Br1 Lu1 Te1 [P21/m, no. 11], (001) slab by r2SCAN+D4 => ionization potential (IP) 5.89 eV
La5Tl3 [P63/mcm], (0001) surface by DFT (PBE) => work function 2.70 eV
HfNF [P21/m] by r2SCAN meta-GGA => shear modulus μ 67 GPa, modulus of elasticity 177 GPa
Si: the Si(001) surface with 1 Br, 1 Cl, 1 Si and 1 H added, structure ac2fd7 by our DFT code (PBEsol) => E_rel (start = 0) -0.69 eV
AlN: AlN with 1 C and 3 O added, and 1 Al and 2 N removed, in charge state −1, structure 5e7e69 by our DFT code (PBEsol) => E_rel (start = 0) -0.39 eV
C3 Gd2 N6 [C2/m, no. 12], H at an interstitial site (H_i) by r2SCAN meta-GGA => binding energy of a single interstitial H atom -1.65 eV, volume occupied by a single inserted H atom 1.7 Å^3, ΔM_tot of the cell on adding one H atom 0.02 Bohr magnetons
YNi2Th2N5 [Immm] by r2SCAN meta-GGA => net spin moment 0.00 μ_B/atom
anatase-type tin(IV) oxide [I41/amd, no. 141] by HSE06 hybrid DFT => calculated energy gap 3.39 eV; vs observed: SnO2 (tetragonal, P42/mnm): band gap = 3.6 eV
H1 Rb1 S1 Si1 [P21/m, no. 11] by r2SCAN+rVV10 => formation enthalpy -0.76 eV per atom
potassium lanthanum oxide KLaO2 [R-3m, no. 166] by r2SCAN meta-GGA => mean atomic volume 18.6 Å3/atom; vs observed: volume = 18.49 Å³/atom (diffraction)
Sr2ThC6 [P-1], (021) surface by r2SCAN+rVV10 => work function 2.67 eV
WNiP [Pnma], (210) surface, no spin by r2SCAN meta-GGA => γ_surf 1.37 J m⁻²
NdRhIn5 intermetallic [P4/mmm, no. 123], (001) slab by learned potential, on a structure that it relaxed and DFT didn't => H adsorption energy from a machine-learned potential (geometry optimized with that potential, not DFT) 0.00 eV
La3Cu4Ge4 [Immm], (107) surface by r2SCAN meta-GGA => molecular H2 adsorption energy (DFT, r2SCAN) -0.12 eV
C-polar 3C-SiC(111) surface with CN, NC and P coverages of 1/3 ML each at a strain of −1% by VASP (PBE) (remark: counted from the hydrogen-terminated face) => Δ(surface stress) -5.32 N/m
cesium indium iodide Cs3InI4 [R3m, no. 160] by HSE06 hybrid DFT => calculated energy gap 3.34 eV